DFT results

* CuSbF6 in #148: r2SCAN meta-GGA energy of formation -2.18 eV/atom
* Ir2Cu5 in C2/m: DFT (PBEsol) energy of formation 0.15 eV/atom
* Ba2SrIn2P4 in C2/m: SOGGA (remark: doubtful: the gap is so narrow that the bands may be inverted) mean electron mass 0.26 m_e
* Cu2In3 in P-3m1: DFT (PBEsol) lowest optical phonon at the zone centre (negative if imaginary) 70.10 cm⁻¹
* BaZrAs2O8 in P-3: r2SCAN meta-GGA volume 15.7 Å³/atom
* Sr2H4SeS3 in Cm, -1% uniaxial strain along [001]: rVV10 volume 22.3 Å³/atom
* TiNi2 in Fd-3m: DFT (PBEsol) volume 12.1 Å³/atom
* Pb2HfZrO6 in #1: rev-vdW-DF2 calculated band gap 2.59 eV
* Pt7Ni2 in #162, at 7.5 GPa: PBEsol+SOC calculated band gap 0.00 eV
* ordered CdS0.5Se0.5 in #115, +4.5% (110) biaxial strain, out-of-plane dimension fixed: evGW@r2SCAN calculated band gap 1.49 eV
* CaMg3 in Fm-3m: r2SCAN meta-GGA energy of formation -0.05 eV/atom
* TeOSe in #11: HSE06+D3(BJ) calculated band gap 1.82 eV
* InGaZnO4 in #160, -1% [0001] uniaxial strain: PET-OMAD-S+D3(BJ) (machine-learned potential) energy relative to the unstrained cell 0.637 meV/atom, uniaxial stress, positive in tension -1.781 GPa
* GaSiO3 in #162: PBEsol+D3(BJ) mean electronic relative permittivity 3.536, long-wavelength refractive index (mean over directions) 1.881, birefringence (extraordinary less ordinary index) 0.087
* ordered BaS0.5Se0.5 in #160, at the lattice parameters of Sr2SSe: LC-ωPBE calculated band gap 7.44 eV
* Al2Ga2P2NSb in #25: HSE06 hybrid DFT elastic Debye temperature 429.8 K
* wurtzite AlAs, at 3 GPa: GAM calculated smallest direct gap 1.897 eV; vs experiment: AlAs (zincblende, F-43m) at ambient pressure: smallest direct gap = 3.14 eV (300 K, transmission)
* gamma-Ge3N4 in Fd-3m, +1.5% uniaxial strain along [111]: DFT (PBEsol) static permittivity 16.0; vs experiment: Ge3N4 (phase not stated): static permittivity = 6.5 (film)
* BaSrIn in #216: rev-vdW-DF2 volume 46.6 Å³/atom
* zinc blende GaN, at 6 GPa: r2SCAN meta-GGA shear modulus (Hill average) 114.8 GPa, Young's modulus (Hill average) 293.7 GPa, elastic constant C11 308.2 GPa, elastic constant C12 179.3 GPa, elastic constant C44 168.7 GPa; vs experiment: GaN (F-43m): Young's modulus = 293 GPa (film, Berkovich nanoindentation), C12 = 149 GPa (film, 515 nm, 295 K, surface Brillouin scattering), C44 = 157.7 GPa (film, 515 nm, 295 K, surface Brillouin scattering); GaN (F-43m) at ambient pressure: C11 = 285 GPa (4.7 K, picosecond acoustics); GaN (P63mc) at ambient pressure: shear modulus = 118 GPa
* InAl2BP4 in #160, at 8 GPa: r2SCAN meta-GGA volume 18.1 Å³/atom
* MnAu2 in I4/mmm: r2SCAN meta-GGA (remark: without LO-TO splitting) top optical phonon 177 cm-1
* In4GaP5 in Imm2: HSE06 hybrid DFT calculated band gap 1.55 eV; vs experiment: Ga0.2In0.8P (alloy, F-43m): band gap = 1.54 eV (single crystal, 300 K, direct, absorption)
* AlAsO4 in #152, biaxially strained by +0.75% in the (0001) plane: optB86b-vdW calculated smallest direct gap 4.376 eV